First-principles data

With Boltzmann equation in r2SCAN+rVV10, we obtain for Se2S (C2) (temperature: 300) a mean κ_lat at T = 300 K obtained by solving the phonon Boltzmann equation with r2SCAN force constants of 1.83 W/m·K, a lattice thermal conductivity along the least conductive direction at 300 K (BTE, r2SCAN) of 0.68 W/m·K, a κph anisotropy ratio (max/min, 300 K, r2SCAN-BTE) of 5.72, a r2SCAN BTE mode-averaged phonon linewidth normalized by frequency at 300 K of 2.92 % and an off-diagonal fraction κOD/κL at 300 K (BTE, r2SCAN) of 2.62 %. Calculations on Y2GeO5 (#62) (temperature: 300) with Boltzmann equation in r2SCAN yield a mean κ_lat at T = 300 K obtained by solving the phonon Boltzmann equation with r2SCAN force constants of 8.61 W/m·K, a r2SCAN phonon thermal conductivity κph in the direction of poorest heat conduction at 300 K of 6.90 W/m·K, a κph anisotropy ratio (max/min, 300 K, r2SCAN-BTE) of 1.73, a r2SCAN BTE mode-averaged phonon linewidth normalized by frequency at 300 K of 2.04 % and an off-diagonal fraction κOD/κL at 300 K (BTE, r2SCAN) of 6.10 %. Calculations on WO3 (Aea2) (temperature: 300) with Boltzmann equation in r2SCAN yield a mean κ_lat at T = 300 K obtained by solving the phonon Boltzmann equation with r2SCAN force constants of 4.52 W/m·K, a r2SCAN phonon thermal conductivity κph in the direction of poorest heat conduction at 300 K of 2.41 W/m·K, a κph anisotropy (most conductive over least conductive direction) at T = 300 K in r2SCAN of 3.4, a mean relative phonon linewidth at 300 K (r2SCAN) of 1.9 % and an off-diagonal fraction κOD/κL at 300 K (BTE, r2SCAN) of 18.27 %. Calculations on CdAs (#61) (temperature: 300) with Boltzmann equation in r2SCAN+rVV10 yield a mean κ_lat at T = 300 K obtained by solving the phonon Boltzmann equation with r2SCAN force constants of 1.53 W/m·K, a lattice thermal conductivity along the least conductive direction at 300 K (BTE, r2SCAN) of 1.31 W/m·K, a κph anisotropy ratio (max/min, 300 K, r2SCAN-BTE) of 1.35, a r2SCAN BTE mode-averaged phonon linewidth normalized by frequency at 300 K of 3.26 % and an off-diagonal fraction κOD/κL at 300 K (BTE, r2SCAN) of 8.58 %. Calculations on orthorhombic VCrO4 (#63) (temperature: 300) with Boltzmann equation in r2SCAN (remark: without scattering by spins) yield a mean κ_lat at T = 300 K obtained by solving the phonon Boltzmann equation with r2SCAN force constants of 27.59 W/m·K, a r2SCAN phonon thermal conductivity κph in the direction of poorest heat conduction at 300 K of 26.1 W/m·K and a κph anisotropy ratio (max/min, 300 K, r2SCAN-BTE) of 1.09. With Boltzmann equation in r2SCAN, we obtain for YSi8O (#166) (temperature: 300) a mean κ_lat at T = 300 K obtained by solving the phonon Boltzmann equation with r2SCAN force constants of 32.09 W/m·K, a r2SCAN phonon thermal conductivity κph in the direction of poorest heat conduction at 300 K of 14.33 W/m·K, a κph anisotropy (most conductive over least conductive direction) at T = 300 K in r2SCAN of 2.9, a mean relative phonon linewidth at 300 K (r2SCAN) of 0.6 % and an off-diagonal fraction κOD/κL at 300 K (BTE, r2SCAN) of 1.37 %. Calculations on Cs3AsTe4 (#62) (temperature: 300) with Boltzmann equation in r2SCAN+rVV10 yield a mean κ_lat at T = 300 K obtained by solving the phonon Boltzmann equation with r2SCAN force constants of 0.27 W/m·K, a lattice thermal conductivity along the least conductive direction at 300 K (BTE, r2SCAN) of 0.22 W/m·K, a κph anisotropy ratio (max/min, 300 K, r2SCAN-BTE) of 1.64, a r2SCAN+vdW average phonon linewidth-to-frequency ratio at 300 K of 7.2 % and a wave-like tunneling fraction of the lattice thermal conductivity at 300 K from r2SCAN with van der Waals corrections of 46 %. Calculations on ZnPbO2 (#61) (temperature: 300) with Boltzmann equation in r2SCAN yield a mean κ_lat at T = 300 K obtained by solving the phonon Boltzmann equation with r2SCAN force constants of 0.90 W/m·K and a mean relative phonon linewidth at 300 K (r2SCAN) of 5.9 %. With Boltzmann equation in r2SCAN+rVV10, we obtain for Sr2MgBi2 (Cmc21) (temperature: 300) a mean κ_lat at T = 300 K obtained by solving the phonon Boltzmann equation with r2SCAN force constants of 1.54 W/m·K, a lattice thermal conductivity along the least conductive direction at 300 K (BTE, r2SCAN) of 1.19 W/m·K, a κph anisotropy ratio (max/min, 300 K, r2SCAN-BTE) of 1.68, a r2SCAN BTE mode-averaged phonon linewidth normalized by frequency at 300 K of 1.92 % and an off-diagonal fraction κOD/κL at 300 K (BTE, r2SCAN) of 4.58 %. With Boltzmann equation in r2SCAN, we obtain for Be2PO3N (#11) (temperature: 300) a mean κ_lat at T = 300 K obtained by solving the phonon Boltzmann equation with r2SCAN force constants of 47.55 W/m·K, a r2SCAN phonon thermal conductivity κph in the direction of poorest heat conduction at 300 K of 25.7 W/m·K, a κph anisotropy ratio (max/min, 300 K, r2SCAN-BTE) of 3.43, a r2SCAN BTE mode-averaged phonon linewidth normalized by frequency at 300 K of 0.80 % and an off-diagonal fraction κOD/κL at 300 K (BTE, r2SCAN) of 1.00 %. Calculations on MgZnS2 (I-42d) (temperature: 300) with Boltzmann equation in r2SCAN yield a mean κ_lat at T = 300 K obtained by solving the phonon Boltzmann equation with r2SCAN force constants of 14.72 W/m·K, a r2SCAN phonon thermal conductivity κph in the direction of poorest heat conduction at 300 K of 14.4 W/m·K, a κph anisotropy ratio (max/min, 300 K, r2SCAN-BTE) of 1.07, a r2SCAN BTE mode-averaged phonon linewidth normalized by frequency at 300 K of 1.02 % and an off-diagonal fraction κOD/κL at 300 K (BTE, r2SCAN) of 1.35 %. Calculations on stannite CdCu2SiTe4 (#121) (temperature: 300) with Boltzmann equation in r2SCAN yield a mean κ_lat at T = 300 K obtained by solving the phonon Boltzmann equation with r2SCAN force constants of 4.85 W/m·K, a lattice thermal conductivity along the least conductive direction at 300 K (BTE, r2SCAN) of 4.21 W/m·K, a κph anisotropy ratio (max/min, 300 K, r2SCAN-BTE) of 1.23, a r2SCAN BTE mode-averaged phonon linewidth normalized by frequency at 300 K of 1.54 % and an off-diagonal fraction κOD/κL at 300 K (BTE, r2SCAN) of 1.94 %. With Boltzmann equation in r2SCAN+rVV10, we obtain for CdZnS2 (P-4m2) (temperature: 300) a mean κ_lat at T = 300 K obtained by solving the phonon Boltzmann equation with r2SCAN force constants of 13.40 W/m·K, a lattice thermal conductivity along the least conductive direction at 300 K (BTE, r2SCAN) of 12.30 W/m·K, a κph anisotropy ratio (max/min, 300 K, r2SCAN-BTE) of 1.13, a r2SCAN+vdW average phonon linewidth-to-frequency ratio at 300 K of 0.9 % and an off-diagonal fraction κOD/κL at 300 K (BTE, r2SCAN) of 0.42 %. With Boltzmann equation in r2SCAN, we obtain for TaCuAg2Te4 (#111) (temperature: 300) a mean κ_lat at T = 300 K obtained by solving the phonon Boltzmann equation with r2SCAN force constants of 2.65 W/m·K, a lattice thermal conductivity along the least conductive direction at 300 K (BTE, r2SCAN) of 2.38 W/m·K, a κph anisotropy ratio (max/min, 300 K, r2SCAN-BTE) of 1.34, a r2SCAN BTE mode-averaged phonon linewidth normalized by frequency at 300 K of 2.44 % and an off-diagonal fraction κOD/κL at 300 K (BTE, r2SCAN) of 1.48 %. Calculations on TmHO (#216) (temperature: 300) with Boltzmann equation in r2SCAN yield a mean κ_lat at T = 300 K obtained by solving the phonon Boltzmann equation with r2SCAN force constants of 37.02 W/m·K, a r2SCAN phonon thermal conductivity κph in the direction of poorest heat conduction at 300 K of 37.0 W/m·K, a κph anisotropy ratio (max/min, 300 K, r2SCAN-BTE) of 1.00, a r2SCAN BTE mode-averaged phonon linewidth normalized by frequency at 300 K of 0.87 % and an off-diagonal fraction κOD/κL at 300 K (BTE, r2SCAN) of 0.23 %. With Boltzmann equation in r2SCAN+rVV10, we obtain for HfCs4Se4 (#218) (temperature: 300) a mean κ_lat at T = 300 K obtained by solving the phonon Boltzmann equation with r2SCAN force constants of 0.32 W/m·K, a lattice thermal conductivity along the least conductive direction at 300 K (BTE, r2SCAN) of 0.32 W/m·K, a κph anisotropy ratio (max/min, 300 K, r2SCAN-BTE) of 1.00, a r2SCAN+vdW average phonon linewidth-to-frequency ratio at 300 K of 6.8 % and a wave-like tunneling fraction of the lattice thermal conductivity at 300 K from r2SCAN with van der Waals corrections of 52 %. With Boltzmann equation in r2SCAN, we obtain for SnAlAsO6 (#149) (temperature: 300) a mean κ_lat at T = 300 K obtained by solving the phonon Boltzmann equation with r2SCAN force constants of 29.61 W/m·K, a r2SCAN phonon thermal conductivity κph in the direction of poorest heat conduction at 300 K of 28.7 W/m·K, a κph anisotropy ratio (max/min, 300 K, r2SCAN-BTE) of 1.10, a r2SCAN BTE mode-averaged phonon linewidth normalized by frequency at 300 K of 0.65 % and an off-diagonal fraction κOD/κL at 300 K (BTE, r2SCAN) of 0.73 %. Calculations on Be8BaAs2P4 (#71) (temperature: 300) with Boltzmann equation in r2SCAN+rVV10 (remark: without scattering by electrons) yield a mean κ_lat at T = 300 K obtained by solving the phonon Boltzmann equation with r2SCAN force constants of 8.83 W/m·K, a vdW-corrected r2SCAN phonon thermal conductivity κph in the direction of poorest heat conduction at 300 K of 2.84 W/m·K and a ratio of the largest to the smallest principal lattice thermal conductivity at 300 K in r2SCAN with van der Waals interactions of 4.2. Calculations on BiYTe3 (#70) (temperature: 300) with Boltzmann equation in r2SCAN yield a mean κ_lat at T = 300 K obtained by solving the phonon Boltzmann equation with r2SCAN force constants of 1.30 W/m·K, a lattice thermal conductivity along the least conductive direction at 300 K (BTE, r2SCAN) of 1.06 W/m·K, a κph anisotropy ratio (max/min, 300 K, r2SCAN-BTE) of 1.48, a r2SCAN BTE mode-averaged phonon linewidth normalized by frequency at 300 K of 2.42 % and an off-diagonal fraction κOD/κL at 300 K (BTE, r2SCAN) of 10.42 %. With Boltzmann equation in r2SCAN+rVV10, we obtain for MoWTe4 (#8) (temperature: 300) a mean κ_lat at T = 300 K obtained by solving the phonon Boltzmann equation with r2SCAN force constants of 11.70 W/m·K, a lattice thermal conductivity along the least conductive direction at 300 K (BTE, r2SCAN) of 2.03 W/m·K, a κph anisotropy ratio (max/min, 300 K, r2SCAN-BTE) of 8.81 and a r2SCAN BTE mode-averaged phonon linewidth normalized by frequency at 300 K of 0.38 %. Calculations on AlCsTe2 (#15) (temperature: 300) with Boltzmann equation in r2SCAN yield a mean κ_lat at T = 300 K obtained by solving the phonon Boltzmann equation with r2SCAN force constants of 0.44 W/m·K, a lattice thermal conductivity along the least conductive direction at 300 K (BTE, r2SCAN) of 0.24 W/m·K, a κph anisotropy ratio (max/min, 300 K, r2SCAN-BTE) of 2.23, a mean relative phonon linewidth at 300 K (r2SCAN) of 3.5 % and a r2SCAN coherence fraction κC/(κP + κC) at 300 K of 26 %. With Boltzmann equation in r2SCAN+rVV10, we obtain for TaCs3Te2S2 (#62) (temperature: 300) a mean κ_lat at T = 300 K obtained by solving the phonon Boltzmann equation with r2SCAN force constants of 0.22 W/m·K, a lattice thermal conductivity along the least conductive direction at 300 K (BTE, r2SCAN) of 0.19 W/m·K, a κph anisotropy ratio (max/min, 300 K, r2SCAN-BTE) of 1.35, a r2SCAN+vdW average phonon linewidth-to-frequency ratio at 300 K of 7.4 % and a wave-like tunneling fraction of the lattice thermal conductivity at 300 K from r2SCAN with van der Waals corrections of 48 %. With Boltzmann equation in r2SCAN, we obtain for 4H-SiC (P63mc) (temperature: 300, grain: 20) a mean κ_lat at T = 300 K obtained by solving the phonon Boltzmann equation with r2SCAN force constants of 400.19 W/m·K, a lattice thermal conductivity along the least conductive direction at 300 K (BTE, r2SCAN) of 341.56 W/m·K, a κph anisotropy ratio (max/min, 300 K, r2SCAN-BTE) of 1.26, a r2SCAN BTE mode-averaged phonon linewidth normalized by frequency at 300 K of 0.13 %, an off-diagonal fraction κOD/κL at 300 K (BTE, r2SCAN) of 0.08 % and an average lattice thermal conductivity at 300 K for a grain size of 20 nm (r2SCAN) of 31.5 W/m·K. When it is measured, the thermal conductivity is 4.9 W/(cm K) (4H, very high purity, lightly n-type). With Boltzmann equation in r2SCAN+rVV10, we obtain for MgIn2SnN4 (Pmn21) (temperature: 300, grain: 20) a mean κ_lat at T = 300 K obtained by solving the phonon Boltzmann equation with r2SCAN force constants of 46.49 W/m·K, a lattice thermal conductivity along the least conductive direction at 300 K (BTE, r2SCAN) of 44.82 W/m·K, a κph anisotropy ratio (max/min, 300 K, r2SCAN-BTE) of 1.08, a r2SCAN BTE mode-averaged phonon linewidth normalized by frequency at 300 K of 0.34 %, an off-diagonal fraction κOD/κL at 300 K (BTE, r2SCAN) of 0.21 % and an average κ_lat (r2SCAN+vdW, 300 K, grain size 20 nm) of 5.64 W/m·K. Calculations on ZnGaON (P3m1) (temperature: 300, grain: 20) with Boltzmann equation in r2SCAN yield a mean κ_lat at T = 300 K obtained by solving the phonon Boltzmann equation with r2SCAN force constants of 72.10 W/m·K, a lattice thermal conductivity along the least conductive direction at 300 K (BTE, r2SCAN) of 63.13 W/m·K, a κph anisotropy ratio (max/min, 300 K, r2SCAN-BTE) of 1.21, a r2SCAN BTE mode-averaged phonon linewidth normalized by frequency at 300 K of 0.74 %, an off-diagonal fraction κOD/κL at 300 K (BTE, r2SCAN) of 0.08 % and an average lattice thermal conductivity at 300 K for a grain size of 20 nm (r2SCAN) of 10.9 W/m·K. With Boltzmann equation in r2SCAN, we obtain for zircon-type HfSiO4 (temperature: 300) a mean κ_lat at T = 300 K obtained by solving the phonon Boltzmann equation with r2SCAN force constants of 20.29 W/m·K, a r2SCAN phonon thermal conductivity κph in the direction of poorest heat conduction at 300 K of 19.3 W/m·K, a κph anisotropy ratio (max/min, 300 K, r2SCAN-BTE) of 1.15, a r2SCAN BTE mode-averaged phonon linewidth normalized by frequency at 300 K of 1.00 % and an off-diagonal fraction κOD/κL at 300 K (BTE, r2SCAN) of 1.60 %. In the lab, it shows a thermal conductivity of 13.3 W/(m K) (polycrystal, 97.6% dense, 303 K, laser flash and hot disk). Calculations on Al2HgGeAs4 (#121) (temperature: 300) with Boltzmann equation in r2SCAN yield a mean κ_lat at T = 300 K obtained by solving the phonon Boltzmann equation with r2SCAN force constants of 6.31 W/m·K, a lattice thermal conductivity along the least conductive direction at 300 K (BTE, r2SCAN) of 5.46 W/m·K, a κph anisotropy ratio (max/min, 300 K, r2SCAN-BTE) of 1.23, a r2SCAN BTE mode-averaged phonon linewidth normalized by frequency at 300 K of 0.85 % and an off-diagonal fraction κOD/κL at 300 K (BTE, r2SCAN) of 1.17 %. With Boltzmann equation in r2SCAN+D4, we obtain for W2Si3As3Se4 (#174) (temperature: 300) a mean κ_lat at T = 300 K obtained by solving the phonon Boltzmann equation with r2SCAN force constants of 46.66 W/m·K, a r2SCAN+vdW average phonon linewidth-to-frequency ratio at 300 K of 0.2 % and an off-diagonal fraction κOD/κL at 300 K (BTE, r2SCAN) of 0.86 %. With Boltzmann equation in r2SCAN+rVV10, we obtain for Sc2SeS2 (R-3m) (temperature: 300) a mean κ_lat at T = 300 K obtained by solving the phonon Boltzmann equation with r2SCAN force constants of 8.47 W/m·K, a vdW-corrected r2SCAN phonon thermal conductivity κph in the direction of poorest heat conduction at 300 K of 1.66 W/m·K, a κph anisotropy ratio (max/min, 300 K, r2SCAN-BTE) of 7.14, a r2SCAN+vdW average phonon linewidth-to-frequency ratio at 300 K of 1.0 % and an off-diagonal fraction κOD/κL at 300 K (BTE, r2SCAN) of 0.87 %. With Boltzmann equation in r2SCAN, we obtain for Sc2O3 (#167) (temperature: 300, grain: 20) a mean κ_lat at T = 300 K obtained by solving the phonon Boltzmann equation with r2SCAN force constants of 15.79 W/m·K, a lattice thermal conductivity along the least conductive direction at 300 K (BTE, r2SCAN) of 15.72 W/m·K, a κph anisotropy ratio (max/min, 300 K, r2SCAN-BTE) of 1.01, a r2SCAN BTE mode-averaged phonon linewidth normalized by frequency at 300 K of 1.38 %, an off-diagonal fraction κOD/κL at 300 K (BTE, r2SCAN) of 2.99 % and an average lattice thermal conductivity at 300 K for a grain size of 20 nm (r2SCAN) of 5.9 W/m·K. Measurements on Sc2O3 (Ia-3) find a thermal conductivity of 16.5 W/(m K) (295 K). Calculations on Nb3ScO6 (#189) (temperature: 300) with Boltzmann equation in r2SCAN yield a mean κ_lat at T = 300 K obtained by solving the phonon Boltzmann equation with r2SCAN force constants of 32.03 W/m·K, a lattice thermal conductivity along the least conductive direction at 300 K (BTE, r2SCAN) of 16.12 W/m·K, a κph anisotropy ratio (max/min, 300 K, r2SCAN-BTE) of 2.48, a r2SCAN BTE mode-averaged phonon linewidth normalized by frequency at 300 K of 0.58 % and an off-diagonal fraction κOD/κL at 300 K (BTE, r2SCAN) of 0.62 %. With Boltzmann equation in r2SCAN, we obtain for GaCsSi7Te12 (#1) (temperature: 300) a mean κ_lat at T = 300 K obtained by solving the phonon Boltzmann equation with r2SCAN force constants of 0.14 W/m·K, a lattice thermal conductivity along the least conductive direction at 300 K (BTE, r2SCAN) of 0.13 W/m·K, a κph anisotropy ratio (max/min, 300 K, r2SCAN-BTE) of 1.18, a r2SCAN BTE mode-averaged phonon linewidth normalized by frequency at 300 K of 7.89 % and an off-diagonal fraction κOD/κL at 300 K (BTE, r2SCAN) of 62.91 %.